DFT results

Ge7C (P-43m, No. 215), +1.5% biaxial strain in the (001) plane; PBEsol; mean atomic volume 20.2 Å³/atom
Ag2Mn2Si2O7 (Ama2, No. 40); PBE+U; mean atomic volume 14.0 Å³/atom
CrAl3 (Pm-3m); PBE; mean atomic volume 14.8 Å³/atom
ScHfCo4 (F-43m, No. 216); PBEsol; mean atomic volume 12.9 Å³/atom
willemite-II silicon nitride (I-43d, No. 220), +1% biaxial strain in the (001) plane; vdW-DF-C09; mean atomic volume 9.9 Å³/atom; vs measured: unstrained Si3N4 (P63/m): volume 10.39 Å³/atom (200 K, diffraction)
Hf2MoNbO8 (Amm2); PBEsol; mean atomic volume 10.4 Å³/atom
MgSiN2 (R3m); PBE+D3; mean atomic volume 10.9 Å³/atom
BaCaNb2O6 (P4/mmm, No. 123), +0.75% biaxial strain in the (110) plane; PET-OMat-S (machine-learned potential); mean atomic volume 13.9 Å³/atom
Zn2SeTe (P2, No. 3); SevenNet-l3i5 (machine-learned potential); mean atomic volume 24.1 Å³/atom
SiGe (P63/mmc, No. 194); GFN1-xTB (tight binding); mean atomic volume 18.6 Å³/atom
RuMoWTiO8 (Pm, No. 6); AM05; mean atomic volume 10.8 Å³/atom
CdZnTe2 (Cm, No. 8), +1.5% biaxial strain in the (001) plane; r²SCAN; mean atomic volume 32.3 Å³/atom
Nb4AsP3 (C2, No. 5); PBE; mean atomic volume 16.5 Å³/atom
bismuth monotelluride (BiTe) (R-3m, No. 166); GFN1-xTB (tight binding) (remark: doubtful: it relaxed to a cell whose proportions differ from the given one's by over 8%); mean atomic volume 28.9 Å³/atom; vs measured: BiTe (P-3m1): volume 33.94 Å³/atom (diffraction)
FeCo (Pm-3m, No. 221); r²SCAN; mean atomic volume 11.4 Å³/atom; vs measured: volume 11.66 Å³/atom (diffraction)
CuAl7 (R-3m); PBE; mean atomic volume 15.8 Å³/atom
MnFeCo3Ni3 (P4mm, No. 99); PBE; mean atomic volume 11.3 Å³/atom
B1 lead selenide; PET-OMAD-S (machine-learned potential); mean atomic volume 28.4 Å³/atom; vs measured: volume 28.71 Å³/atom (diffraction)
2H-aluminum phosphide, +1% uniaxial strain along [1-100]; GFN1-xTB (tight binding); mean atomic volume 21.6 Å³/atom
HfTaMoC3 (P-3m1, No. 164), at 20 GPa; MACE-MPA-0 (machine-learned potential); mean atomic volume 10.8 Å³/atom
lanthanum yttrium oxide (LaYO3) (C2/m, No. 12), -1% biaxial strain in the (001) plane; r²SCAN; mean atomic volume 14.8 Å³/atom
Pd2Si (P-62m), at 2.5 GPa; rev-vdW-DF2; mean atomic volume 14.2 Å³/atom; vs measured: Pd2Si (P-62m) at ambient pressure: volume 13.94 Å³/atom (diffraction)
TaGe (F-43m, No. 216); LAK; mean atomic volume 25.8 Å³/atom
Hf3NbN4 (C2/m, No. 12), -2.4% biaxial strain in the (010) plane; PBE; mean atomic volume 11.2 Å³/atom
Hf2TiN3 (C2/m, No. 12); LAK; mean atomic volume 11.2 Å³/atom
Hf4Sn2SiGeO16 (P-4m2, No. 115); r²SCAN; mean atomic volume 12.1 Å³/atom
SnGe7Si4 (P3m1, No. 156), +3% biaxial strain in the (0001) plane; PBEsol; mean atomic volume 23.9 Å³/atom
TaRu3 (Pm-3m, No. 221), +1.5% uniaxial strain along [110]; LDA; mean atomic volume 14.1 Å³/atom
SiO2 (Cc), at 2 GPa; non-SCC DFTB (tight binding); mean atomic volume 13.0 Å³/atom; vs measured: SiO2 (Cc) at ambient pressure: volume 14.74 Å³/atom (diffraction)
In4Ga4P5As3 (Cm, No. 8), -0.8% uniaxial strain along [010]; SevenNet-l3i5 (machine-learned potential); mean atomic volume 24.6 Å³/atom
zinc silicon nitride (ZnSiN2) (P-6m2, No. 187); rev-vdW-DF2; mean atomic volume 12.2 Å³/atom
ScCoTe (F-43m); PBEsol; mean atomic volume 17.8 Å³/atom